DFT-LDA gives SnHgSTe (space group Pmm2) a volume of 26.4 Å³ per atom.
r2SCAN meta-GGA predicts that BaHfSi3O9 (space group No. 188) (+1.6% equibiaxial strain in (0001)) has a volume of 14.4 Å³ per atom. When unstrained BaHfSi3O9 (P-6c2) is measured, the volume is 14.20 Å³/atom (diffraction).